Calculations on Au8SF6 in R-3 with r²SCAN+D4 yield a cell volume per atom of 16.0 Å^3/atom. Calculations on 10H-SiC in P3m1 with r²SCAN (remark: without LO-TO splitting) yield a maximum zone-center phonon frequency (no LO-TO splitting) of 965 cm-1. Experiment gives SiC (3-layer polytype, F-43m) a highest zone-centre phonon of 795 cm⁻¹ (Raman). With r²SCAN+D4, we obtain for triclinic CuC₂N₂Te₂ in P1̄, No. 2 (remark: doubtful: it includes the strain energy of another functional's geometry) an enthalpy of formation of 0.44 eV per atom. Calculations on rhombohedral K₂BaMoWO₈ in R3m, No. 160 with optB86b-vdW (remark: doubtful) yield a direction-averaged hole mass mh (harmonic mean) of 4.615 m_0. Calculations on tetragonal BeCdO₂ in I4̄2d, No. 122 (at 6 gigapascals) with GGA-PBEsol (remark: without LO-TO splitting) yield a maximum zone-center phonon frequency (no LO-TO splitting) of 747 cm-1. Calculations on zinc-blende ZnSe in F4̄3m, No. 216 (uniaxially strained by +0.5% along [110]) with GGA-PBEsol (remark: without LO-TO splitting) yield a maximum zone-center phonon frequency (no LO-TO splitting) of 210 cm-1. When unstrained ZnSe (zinc blende, F-43m) is measured, the highest zone-centre phonon is 205 cm⁻¹ (powder, 300 K, Raman scattering). With CHGNet 0.3.0 (machine-learned potential), we obtain for orthorhombic GeCu₂O₄ in Fddd, No. 70 (ε_biax = +2% in the (110) plane) a cell volume per atom of 11.5 Å^3/atom. Calculations on rhombohedral perovskite BiAlO₃ (shear strain of +2.25% between the [11̄00] and [112̄0] directions) with LDA yield a strain energy of 1.700 meV/atom and a shear stress τ of 2.237 GPa.